Computed values

| Crystal | Symmetry | System | Functional | Remark | Result | experimental value |
|---|---|---|---|---|---|---|
| LaAu4Zn3 | P4/mmm | - | r2SCAN+D3(BJ)-ATM+SOC | - | density of states within about 0.2 eV of the Fermi level 0.457 states/eV per atom | - |
| cubic Ba4Pd | Pm-3m, cubic | lattice fixed to that of Ba4Ni | HISS | - | calculated band gap 0.00 eV | - |
| monoclinic CuNbO3 | P2_1/c, monoclinic | +2% equibiaxial strain in (001) | MACE-MPA-0+D3(BJ) (machine-learned potential) | - | energy relative to the unstrained cell 5.724 meV/atom; mean in-plane stress, positive in tension 3.795 GPa | - |
| fcc wolfram | - | - | EAM (force field) | - | volume 17.5 Å³ per atom | W (Im-3m): volume 15.85 Å³/atom (298 K, diffraction) |
| VHf3S4Te4 | P3m1 | +3.6% shear strain between [11-20] and [0001] | mBEEF | doubtful: the cells may differ in a second way, such as a distortion that only some of them made, so their differences needn't come from the stated change | density of states within about 0.4 eV of the Fermi level 0.292 states/eV per atom; spin polarisation near the Fermi level 28.71 %; largest spin moment on one atom 1.725 μB | - |
| ZrNbSe4 | P2/m | +3% uniaxial strain along [001] | r2SCAN+rVV10 | - | density of states within about 0.2 eV of the Fermi level 0.443 states/eV per atom; energy relative to the unstrained cell 7.489 meV/atom; uniaxial stress, positive in tension 3.410 GPa | - |
| tetragonal Zr5TaSi4 | P4/m, tetragonal | - | DFT (PBEsol) | - | density of states within about 0.2 eV of the Fermi level 0.625 states/eV per atom | - |
| tetragonal BaHfPb2O6 | P4mm, tetragonal | - | HSE06 hybrid DFT | doubtful: two programs disagree under PBEsol | mean distance from the Hf site to its first shell of neighbours 1.999 Å | - |
| trigonal Mg2SiS4 | P-3m1, trigonal | [11-20] axis strained by +2%, remaining dimensions unchanged | r2SCAN+D3(BJ) | - | mean electron effective mass 0.34 electron masses | - |
| CdI2-type silicon(IV) sulfide | P-3m1, trigonal | under 4 GPa pressure | HSE06+D3 | - | lattice constant a 3.222 Å; lattice constant c 5.505 Å; density 3.094 g/cm³; mean distance to the nearest neighbour 2.270 Å; shortest distance from S to its first shell of neighbours 2.270 Å; longest distance from S to its first shell of neighbours 2.270 Å | SiS2 (orthorhombic, Ibam) at ambient pressure: density 2.04 g/cm³ |
| cubic Ni7Ag | Fm-3m, cubic | - | r2SCAN meta-GGA | - | volume 11.4 Å³ per atom | - |
| cubic MgZrCu4 | F-43m, cubic | - | r2SCAN meta-GGA | - | density of states within about 0.2 eV of the Fermi level 0.408 states/eV per atom | - |
| monoclinic AlGaNb2O8 | Cm, monoclinic | [001] axis strained by +1%, remaining dimensions unchanged | DFT (PBEsol) | doubtful | mean electron effective mass 1.42 electron masses | - |
| tetragonal CO2 (carbon dioxide) | P4_2/mnm, tetragonal | under 2 GPa pressure | sX-LDA | - | calculated smallest direct gap 8.612 eV; hole mass (harmonic mean over directions) 2.468 m_e | - |
| Sc3Ag2Si4 | C2/m | - | SevenNet-l3i5 (machine-learned potential) | without LO-TO splitting | highest zone-center phonon frequency 370 cm⁻¹ | - |
| orthorhombic Hf3Cr5 | Cmmm, orthorhombic | - | PET-OMat-S (machine-learned potential) | - | volume 16.1 Å³ per atom | - |